Computed values

[HSE] MgCdS2 [P-4m2]: density ρ = 3.469 g/cm^3, mean NN distance = 2.478 Å, lattice constant a = 4.090 Å, c = 5.746 Å, ⟨d⟩ from the S site to its 4 NNs = 2.500 Å
[r²SCAN] AuNaCl4 [C2/c]: density ρ = 3.841 g/cm^3, mean NN distance = 2.389 Å, lattice constant a = 12.84 Å, lattice parameter b = 4.172 Å, c = 13.32 Å, interaxial angle β in the conventional cell = 118.7 deg
[HSE] W2AlTlO8 [P-3m1]: density ρ = 5.819 g/cm^3, mean NN distance = 1.891 Å, lattice constant a = 5.585 Å, c = 7.680 Å, ⟨d⟩ from the Tl site to its 20 NNs = 3.467 Å
[GGA-PBEsol] HfMnPt2 [P4/mmm]: density ρ = 16.96 g/cm^3, mean NN distance = 2.778 Å, lattice constant a = 3.956 Å, c = 3.902 Å, ⟨d⟩ from the Hf site to its 12 NNs = 2.785 Å
[GGA-PBEsol] NiYS3 [Pnma]: density ρ = 4.812 g/cm^3, mean NN distance = 2.384 Å, lattice constant a = 6.870 Å, lattice parameter b = 8.851 Å, c = 5.534 Å, ⟨d⟩ from the S site to its 2 NNs = 2.312 Å
[HSE] Na2ZnSiSe4 [I-42m]: density ρ = 3.593 g/cm^3, mean NN distance = 2.447 Å, lattice constant a = 5.561 Å, c = 13.61 Å, ⟨d⟩ from the Zn site to its 4 NNs = 2.515 Å
[r²SCAN] Ru2In3Pb [Pmmm]: density ρ = 9.640 g/cm^3, mean NN distance = 2.762 Å
[rev-vdW-DF2] TaHf3Se7Te [P3m1]: density ρ = 7.841 g/cm^3, mean NN distance = 2.673 Å, lattice constant a = 3.694 Å, c = 25.03 Å, ⟨d⟩ from the Ta site to its 6 NNs = 2.726 Å
[GGA-PBEsol] PtGe [P-6m2]: density ρ = 12.20 g/cm^3, mean NN distance = 2.409 Å, lattice constant a = 3.209 Å, c = 8.176 Å, ⟨d⟩ from the Pt site to its 4 NNs = 2.460 Å
[r²SCAN] Zn4Mg6Se2TeS7 [Pm]: density ρ = 3.323 g/cm^3, mean NN distance = 2.418 Å, lattice constant a = 6.934 Å, lattice parameter b = 4.012 Å, c = 16.63 Å, interaxial angle β in the conventional cell = 97.75 deg
[r²SCAN] Pb3LaSe4 [Cmmm]: density ρ = 7.469 g/cm^3, mean NN distance = 3.069 Å, lattice constant a = 8.331 Å, lattice parameter b = 12.34 Å, c = 4.656 Å, ⟨d⟩ from the Pb site to its 6 NNs = 3.126 Å
[GGA-PBEsol] CoMn [R-3m] (remark: not the ground state; doubtful): density ρ = 9.402 g/cm^3, mean NN distance = 2.415 Å, lattice constant a = 2.415 Å, c = 11.95 Å, minimum Co–neighbor distance d_min = 2.415 Å
[r²SCAN] ZnAu2IrSc4 [R-3m]: density ρ = 9.324 g/cm^3, mean NN distance = 2.812 Å, lattice constant a = 4.713 Å, c = 23.09 Å, ⟨d⟩ from the Au site to its 14 NNs = 3.085 Å
[r²SCAN] AlIn3As4 [Cm], P1 ordering, 46% unlike pairs: density ρ = 5.170 g/cm^3, mean NN distance = 2.539 Å, lattice constant a = 13.92 Å, lattice parameter b = 8.457 Å, c = 10.10 Å, interaxial angle β in the conventional cell = 133.5 deg
[r²SCAN] Sn2Nb [Fddd]: density ρ = 8.117 g/cm^3, mean NN distance = 2.891 Å, lattice constant a = 5.703 Å, lattice parameter b = 9.871 Å, c = 19.21 Å, ⟨d⟩ from the Nb site to its 10 NNs = 2.921 Å; vs expt.: density 8.08 g/cm³, a = 5.648, b = 9.86, c = 19.127 Å (diffraction, on the paper's own axes)
[r²SCAN] Zr3PO [R-3]: density ρ = 6.122 g/cm^3, mean NN distance = 2.322 Å, lattice constant a = 5.922 Å, c = 17.18 Å, ⟨d⟩ from the P site to its 6 NNs = 2.562 Å
[GGA-PBEsol] Pt3Mo [Pm-3m], (001) plane strained biaxially by +0.75%: density ρ = 18.63 g/cm^3, mean NN distance = 2.772 Å, minimum first-shell distance around Pt = 2.772 Å, maximum first-shell Pt–neighbour separation r_max = 2.794 Å, strain along the (001) plane normal = -0.871 %
[GGA-PBEsol] Cu8Co3 [C2/m]: density ρ = 9.352 g/cm^3, mean NN distance = 2.448 Å, lattice constant a = 8.069 Å, lattice parameter b = 3.476 Å, c = 8.945 Å, interaxial angle β in the conventional cell = 104.1 deg
[r²SCAN] Ag12Ga3Au [Fmm2]: density ρ = 10.37 g/cm^3, mean NN distance = 2.847 Å, lattice constant a = 9.402 Å, lattice parameter b = 11.61 Å, c = 9.978 Å, ⟨d⟩ from the Ga site to its 12 NNs = 2.879 Å
[HSE] ZnCdCs2F6 [P4/mmm], P4/mmm ordering, 33% unlike pairs: density ρ = 5.461 g/cm^3, mean NN distance = 2.311 Å
[r²SCAN] Co8Ru4W2AlNb [I4mm]: density ρ = 11.51 g/cm^3, mean NN distance = 2.520 Å, lattice constant a = 5.196 Å, c = 14.56 Å, ⟨d⟩ from the Al site to its 12 NNs = 2.590 Å
[r²SCAN] MgLa2N3 [Immm]: density ρ = 5.927 g/cm^3, mean NN distance = 2.208 Å, lattice constant a = 3.604 Å, lattice parameter b = 4.063 Å, c = 13.17 Å, ⟨d⟩ from the Mg site to its 4 NNs = 2.107 Å
[HSE06+D3] CH4 [I-43m]: density ρ = 0.568 g/cm^3, mean NN distance = 1.089 Å
[GGA-PBEsol] Ga2CdHf [P4/mmm]: density ρ = 10.14 g/cm^3, mean NN distance = 2.896 Å, lattice constant a = 4.207 Å, c = 3.981 Å, ⟨d⟩ from the Cd site to its 12 NNs = 2.922 Å